Calculated properties

Q: What does HSE06 hybrid DFT give for orthorhombic AgAuZr2 (Cmmm) (remark: doubtful: it relaxed to a cell whose proportions differ from the given one's by over 8%)?
A: The energy of formation is -0.2 eV/atom.

Task: estimate the DFT (PBEsol) result for trigonal Ti2Si3C5 (P3m1) (remark: doubtful).
Answer: mean electron mass 0.89 m_e

Task: estimate the PET-OMAD-S (machine-learned potential) result for perovskite-type Sc3BIn.
Answer: volume 20 Å³/atom
As measured, it has a volume of 18.96 Å³/atom (diffraction).

Task: estimate the HSE06 hybrid DFT result for rhombohedral VNa3H6 (R-3) (cell parameters taken from Na3CrH6) (remark: doubtful: the run may have ended in a false, metastable or unconverged electronic or spin state).
Answer: calculated band gap 0.0 eV

Q: What does DFT (PBEsol) give for beta-HgS (F-43m) (+1% uniaxial strain along [001], other dimensions held) (remark: without LO-TO splitting)?
A: The top optical phonon is 174 cm-1.
Experimentally, HgS (F-43m) has a highest zone-centre phonon of 177 cm⁻¹ (film, optical spectra).

Task: estimate the DFT (PBEsol) result for orthorhombic CuRu3Ti4 (Pmmm).
Answer: volume 14 Å³/atom

Q: What does DFT-LDA give for trigonal Mn3LiS4F2 (P-3m1) (-2% [11-20] uniaxial strain)?
A: The density of states within about 0.2 eV of the Fermi level is 0.395 states/eV per atom, the spin polarisation near the Fermi level is 61.98 % and the largest spin moment on one atom is 4.199 μB.

Task: estimate the DFT (PBEsol) result for tetragonal MnKTe2 (I-4m2) (remark: without LO-TO splitting).
Answer: top optical phonon 209 cm-1

Q: What does DFT (PBEsol) give for hexagonal PbMnY (P63/mmc)?
A: The lowest optical phonon at the zone centre (negative if imaginary) is 54.80 cm⁻¹.

Q: What does EAM (force field) give for orthorhombic Pt3Mo (Pmmn)?
A: The volume is 16 Å³/atom.

Task: estimate the PET-MAD-S 1.6 (machine-learned potential) result for tetragonal Cu2AuSbS4 (I-42m) (remark: without LO-TO splitting).
Answer: top optical phonon 321 cm-1

Q: What does DFT (PBEsol) give for tetragonal SnAlAgS4 (I-4) ((001) biaxial strain, ε_∥ = +1.6%, ε_⊥ = 0)?
A: The lowest optical phonon at the zone centre (negative if imaginary) is 57.62 cm⁻¹, the mean electronic relative permittivity is 6.704, the long-wavelength refractive index (mean over directions) is 2.589 and the birefringence (extraordinary less ordinary index) is -0.053.